Simulation summary

| formula | space group | system | method | remark | volume [A^3/atom] | experimental value |
|---|---|---|---|---|---|---|
| Mg5CdS6 | C2/m, no. 12 | - | HSE06 | - | 18 | - |
| Ti6Ga2C | P-62m, no. 189 | - | HSE06 | - | 15 | - |
| Nb4CN3 | Amm2, no. 38 | - | r2SCAN | - | 11 | - |
| ordered SnS0.5Se0.25Te0.25 | Cm, no. 8 | - | PBEsol | - | 26 | - |
| Sc3CoAl3Sn2 | P-62m | - | PBEsol | - | 19 | - |
| B2 PdAl | - | - | HISS | - | 14 | - |
| ordered In0.25Ga0.25Al0.5Sb | P-4m2, no. 115 | at 3 gigapascals | LAK | - | 31 | - |
| VW | P-3m1 | 3 + 3 superlattice | r2SCAN | - | 15 | - |
| RbCdIrI3BrCl2 | P1 | - | r2SCAN | - | 36 | - |
| Ti6AgGa | P-6m2, no. 187 | - | r2SCAN+SOC | - | 17 | - |
| ScSi2 | Cmcm, no. 63 | - | r2SCAN+D3(BJ) | - | 16 | ScSi2 (P6/mmm): volume 14.97 Å³/atom (diffraction) |
| TaP | Cmcm, no. 63 | - | PBEsol | - | 15 | - |
| MoSn2 | I4/mcm | - | r2SCAN | - | 21 | - |
| Cd2SrWO6 | C2/m | - | SCAN+rVV10 | - | 14 | - |
| rock salt ZrN | Fm-3m, no. 225 | -3% biaxial strain parallel to (111) | TM | - | 12 | unstrained ZrN (Fm-3m): volume 11.99 Å³/atom (diffraction) |
| Y2NiGe | Amm2 | - | r2SCAN | - | 22 | - |
| In5NP2As2 | R3m, no. 160 | -2.4% biaxial strain parallel to (0001) | PBEsol | - | 24 | - |
| Ni5Al3 | Cmmm, no. 65 | +1% biaxial strain parallel to (100) | HSE06 | - | 11 | - |
| CsK2TlCl4 | P2/m, no. 10 | +2.4% biaxial strain parallel to (001) | LDA | - | 31 | - |
| NbFe5 | F-43m | at 6 GPa | HSE06 | - | 13 | - |
| Na2Li2ZrO4 | C2/m, no. 12 | - | r2SCAN | - | 12 | - |
| Cd2Pb2SSe3 | P3m1 | - | LAK | - | 34 | - |
| TiAg3 | I4/mmm, no. 139 | - | SevenNet-l3i5 (machine-learned potential) | doubtful: it relaxed to a cell whose proportions differ from the given one's by over 8% | 17 | - |
| ZnSiO3 | R-3c, no. 167 | - | LDA | - | 10 | ZnSiO3 (C2/c): volume 11.05 Å³/atom (diffraction) |
| ordered IrAsTe0.25Se0.75 | R3, no. 146 | - | r2SCAN | - | 18 | - |
| WMnFeAl | F-43m, no. 216 | +2% biaxial strain parallel to (001) | BEEF-vdW | - | 13 | - |
| IrPtAl2 | Cmmm, no. 65 | - | MACE-MPA-0 (machine-learned potential) | - | 14 | - |
| Mg4AlNbO8 | F-43m, no. 216 | - | LDA | - | 10 | - |
| ordered CdS0.5Se0.5 | P63mc, no. 186 | - | PET-OMAD-S (machine-learned potential) | - | 26 | - |
| WNi2 | P6/mmm, no. 191 | - | PBEsol | - | 12 | - |
| SbPSSe2 | Cm | - | MACE-MPA-0+D3(BJ) (machine-learned potential) | - | 25 | - |
| SrMg2Ti2O7 | Imm2 | at 12 GPa | HSE06 | - | 10 | - |